Simulation summary

| Crystal | Symmetry | Case | Functional | Remark | Result | experiment |
|---|---|---|---|---|---|---|
| intermetallic BaIn2 | P6/mmm | - | DFT (PBEsol) | doubtful | lattice parameter c 4.266 Å | - |
| Fe6CdSi (iron cadmium silicide) | R-3m | no spin | DFT (PBEsol) | doubtful | lattice parameter c 20.50 Å | - |
| Al2S3Te2 | C2/m | - | HSE06+D3 | doubtful: two programs disagree under rev-vdW-DF2 | lattice parameter c 9.115 Å | - |
| NpSn3 | P4/mmm | +0.5% biaxial strain in the (100) plane | DFT (PBEsol) | - | lattice parameter c 4.557 Å; ρ_calc 10.28 g/cc; average nearest-neighbour interatomic distance 3.224 Å; shortest Np–X distance (X in the first shell) 3.224 Å; maximum first-shell Np–neighbour separation r_max 3.242 Å; out-of-plane strain normal to (100) -0.508 % | - |
| FeGe2 | I4/mcm | +2% uniaxial strain along [100] | r2SCAN meta-GGA | - | lattice parameter c 4.898 Å; ρ_calc 7.627 g/cc; average nearest-neighbour interatomic distance 2.525 Å; shortest Fe–X distance (X in the first shell) 2.449 Å; maximum first-shell Fe–neighbour separation r_max 2.583 Å; mean ε_trans -0.090 % | unstrained FeGe2 (tetragonal, I4/mcm): a = 5.9, c = 4.94 Å, density = 7.7 g/cm³ |
| AuCuF6 (gold copper fluoride) | R-3 | - | r2SCAN meta-GGA | doubtful | lattice parameter c 13.77 Å | - |
| InGa3Tl4Se8 (indium gallium thallium selenide) | P3m1 | +0.5% biaxial strain in the (0001) plane | r2SCAN+D3(BJ) | doubtful | lattice parameter c 33.05 Å | - |
| Zr2MoGe2 | P4/mbm | +1% biaxial strain in the (100) plane | r2SCAN meta-GGA | - | lattice parameter c 3.867 Å; ρ_calc 7.802 g/cc; average nearest-neighbour interatomic distance 2.632 Å; shortest Ge–X distance (X in the first shell) 2.546 Å; maximum first-shell Ge–neighbour separation r_max 2.863 Å; out-of-plane strain normal to (100) -0.998 % | - |
| AlAs3Ga3P | P3m1 | -1% biaxial strain in the (10-10) plane | r2SCAN meta-GGA | - | lattice parameter c 12.92 Å; ρ_calc 4.680 g/cc; average nearest-neighbour interatomic distance 2.403 Å; shortest P–X distance (X in the first shell) 2.356 Å; maximum first-shell P–neighbour separation r_max 2.405 Å; out-of-plane strain normal to (10-10) 0.566 % | - |
| SrFe2Se6 | P-31m | - | DFT (PBEsol) | doubtful | lattice parameter c 5.543 Å | - |
| VCoNiSi3 (vanadium cobalt nickel silicide) | R3m | +0.75% uniaxial strain along [1-100] | r2SCAN meta-GGA | - | lattice parameter c 18.84 Å; ρ_calc 5.381 g/cc; average nearest-neighbour interatomic distance 2.318 Å; shortest Si–X distance (X in the first shell) 2.315 Å; maximum first-shell Si–neighbour separation r_max 2.678 Å; mean ε_trans -0.183 % | - |
| MnCo2InN | P4/mmm | - | DFT (PBEsol) | doubtful | lattice parameter c 3.735 Å; average nearest-neighbour interatomic distance 2.047 Å | - |
| Sr2PtNiO6 | R-3 | -1.5% biaxial strain in the (11-20) plane | r2SCAN meta-GGA | - | lattice parameter c 12.90 Å; ρ_calc 7.524 g/cc; average nearest-neighbour interatomic distance 2.031 Å; shortest O–X distance (X in the first shell) 1.907 Å; maximum first-shell O–neighbour separation r_max 2.021 Å; out-of-plane strain normal to (11-20) 1.494 % | - |
| In2Zn2O5 (indium zinc oxide) | P-3m1 | - | rev-vdW-DF2 | doubtful | lattice parameter c 11.95 Å | - |
| intermetallic HfTiZr4Sn4 | P4/m | - | r2SCAN meta-GGA | doubtful | lattice parameter c 3.937 Å | - |
| CsNa2SbSe4 | I-42m | +1.6% uniaxial strain along [100] | HSE06 hybrid DFT | - | lattice parameter c 9.254 Å; ρ_calc 3.705 g/cc; average nearest-neighbour interatomic distance 2.748 Å; shortest Se–X distance (X in the first shell) 2.479 Å; maximum first-shell Se–neighbour separation r_max 2.479 Å; mean ε_trans -0.529 % | - |
| Y2RuZnC (yttrium ruthenium zinc carbide) | P4/mmm | +1% biaxial strain in the (100) plane | r2SCAN meta-GGA | - | lattice parameter c 3.909 Å; ρ_calc 6.131 g/cc; average nearest-neighbour interatomic distance 2.405 Å; shortest C–X distance (X in the first shell) 1.954 Å; maximum first-shell C–neighbour separation r_max 1.954 Å; out-of-plane strain normal to (100) -0.331 % | - |
| C2H3P | Cmc21 | at 4.5 GPa | HSE06+D3 | doubtful: two programs disagree under rVV10 | lattice parameter c 8.884 Å | - |
| Ga4Al3P6As | R3m | +0.5% biaxial strain in the (10-10) plane | r2SCAN meta-GGA | - | lattice parameter c 66.88 Å; ρ_calc 3.536 g/cc; average nearest-neighbour interatomic distance 2.375 Å; shortest As–X distance (X in the first shell) 2.409 Å; maximum first-shell As–neighbour separation r_max 2.459 Å; out-of-plane strain normal to (10-10) -0.292 % | - |
| intermetallic La3Pt7Pd2 | R-3m | - | r2SCAN meta-GGA | doubtful | lattice parameter c 27.02 Å | - |
| intermetallic Hf7Co6 | R-3m | - | r2SCAN meta-GGA | doubtful | lattice parameter c 26.27 Å | - |
| FeTlAl | I4mm | - | DFT (PBEsol) | doubtful | lattice parameter c 9.712 Å | - |
| KZn2BO3F2 | R32 | - | DFT (PBEsol) | doubtful | lattice parameter c 20.61 Å | - |
| intermetallic Ce2PdIn8 | P4/mmm | +3% uniaxial strain along [100] | DFT (PBEsol) | - | lattice parameter c 11.92 Å; ρ_calc 8.194 g/cc; average nearest-neighbour interatomic distance 3.014 Å; shortest In–X distance (X in the first shell) 2.756 Å; maximum first-shell In–neighbour separation r_max 3.332 Å; mean ε_trans -0.677 % | unstrained Ce2PdIn8 (tetragonal Ho2CoGa8-type, P4/mmm): a = 4.695, c = 12.2 Å (X-ray powder diffraction) |